First-principles data

At the DFT-PBEsol level, ScAlN<sub>2</sub> (P-3m1, trigonal) (-0.75% biaxial strain in the (0001) plane) shows an ε<sub>zz</sub> (z normal to the (0001) plane) of 0.256 %.
According to SevenNet-l3i5 (machine-learned potential), PdNi (Fd-3m, cubic) has an arithmetic mean of the Voigt and Reuss shear moduli of 61.15 GPa, a VRH Young's modulus of 162.8 GPa, a max. Γ phonon freq. (computed cell) of 270.6 cm^-1, a configurational energy (R-3m ordering taken as zero) of 7.660 meV atom⁻¹, a polycrystalline Poisson's ratio ν (Hill average) of 0.331 and a v<sub>L</sub> (polycrystal) of 4.870 km s⁻¹.
According to DFT-PBE, Si3C2Ge (P3m1) has a lattice parameter a of 3.249 Å, a c lattice constant of 8.685 Å, a density of 3.783 g/cm³ and a mean NN distance of 1.980 Å.
At the HSE06@PBE level, GeS<sub>2</sub> (P4<sub>2</sub>/nmc, tetragonal) (-4.5% biaxial strain in the (001) plane) shows a computed minimum direct band gap of 2.747 eV.
At the PBE+D3(BJ) level, ZrSiTe (P4/nmm) (-2% uniaxial strain along [110]) shows a V/N of 20.4 Å³/atom. Experiment gives unstrained ZrSiTe (P4/nmm) a volume of 21.66 Å³/atom (295 K, diffraction).
According to DFT-PBE, PbHfO<sub>3</sub> (I4/m, tetragonal) has a hole conductivity effective mass (directional harmonic mean) of 1.250 m₀.
According to EAM (force field), Zr<sub>2</sub>CoCu (Pm, monoclinic) (remark: doubtful: it relaxed to a cell whose proportions differ from the given one's by over 8%) has a lowest optical phonon frequency at Γ (imaginary shown as negative) of 94.04 cm^-1.
At the DFT-PBEsol level, FeCr2S4 (Fd-3m) (+2.4% uniaxial strain along [110], other dimensions held) shows a mean NN distance of 2.277 Å, a shortest Fe nearest-neighbour distance of 2.236 Å and a longest Fe–neighbour distance in the first coordination sphere of 2.247 Å.